{"compound": "CeHf2MoO8", "space_group": "Cmmm", "method": "r²SCAN+U", "atomic volume [A^3/atom]": 13}
{"compound": "K3NbSe4", "space_group": "Pnma", "method": "r²SCAN+rVV10", "atomic volume [A^3/atom]": 32}
{"compound": "Sr2RhIrN2", "space_group": "Pmmm", "method": "r²SCAN", "atomic volume [A^3/atom]": 19}
{"compound": "KEu(SO4)F", "space_group": "P-1", "method": "r²SCAN", "atomic volume [A^3/atom]": 15}
{"compound": "Yb2Cu3(TeO3)4Cl4", "space_group": "P-1", "method": "r²SCAN+U+rVV10", "atomic volume [A^3/atom]": 16}
{"compound": "W10O29", "space_group": "P2/m", "method": "r²SCAN+U", "atomic volume [A^3/atom]": 14, "measured": "volume 13.67 Å³/atom (diffraction)"}
{"compound": "LaCe2YP4", "space_group": "P2/m", "method": "r²SCAN", "atomic volume [A^3/atom]": 26}
{"compound": "RbLiGd2S4", "space_group": "Cmcm", "method": "r²SCAN", "atomic volume [A^3/atom]": 25}
{"compound": "KLuBeTe3", "space_group": "Cmcm", "method": "r²SCAN+rVV10", "atomic volume [A^3/atom]": 31}
{"compound": "Ti6VRh5", "space_group": "Cmmm", "method": "r²SCAN", "atomic volume [A^3/atom]": 15}
{"compound": "Rb4NaMg3F12", "space_group": "Im-3m", "method": "r²SCAN", "atomic volume [A^3/atom]": 14}
{"compound": "Ba2Rh3Bi4", "space_group": "Fmmm", "method": "r²SCAN+rVV10", "atomic volume [A^3/atom]": 27}
{"compound": "YAu2Ga", "space_group": "R-3m", "method": "r²SCAN", "atomic volume [A^3/atom]": 20}
{"compound": "K2MnCr2Te6", "space_group": "C2/m", "method": "r²SCAN+rVV10", "atomic volume [A^3/atom]": 31}
{"compound": "Sc3CuSe", "space_group": "C2/m", "method": "r²SCAN", "atomic volume [A^3/atom]": 20}
{"compound": "CaLaIrGe2", "space_group": "C2/m", "method": "r²SCAN", "atomic volume [A^3/atom]": 23}
{"compound": "Hf10VSnSb4", "space_group": "I422", "method": "r²SCAN", "atomic volume [A^3/atom]": 21}
{"compound": "BaYAgS3", "space_group": "P21/m", "method": "r²SCAN+rVV10", "atomic volume [A^3/atom]": 25}
{"compound": "VMnSi4", "space_group": "C2/m", "method": "r²SCAN", "atomic volume [A^3/atom]": 12}
{"compound": "Gd2Si4CN6", "space_group": "P21/c", "method": "r²SCAN", "atomic volume [A^3/atom]": 12}
{"compound": "Ag2IrF6", "space_group": "P42/mnm", "method": "r²SCAN", "atomic volume [A^3/atom]": 16}
{"compound": "ZrMn5P3", "space_group": "P21/m", "method": "r²SCAN", "atomic volume [A^3/atom]": 13}
{"compound": "Ba4InP4", "space_group": "P42/nmc", "method": "r²SCAN+rVV10", "atomic volume [A^3/atom]": 33}
{"compound": "Co2Rh4GaAl", "space_group": "P4/mmm", "method": "r²SCAN", "atomic volume [A^3/atom]": 13}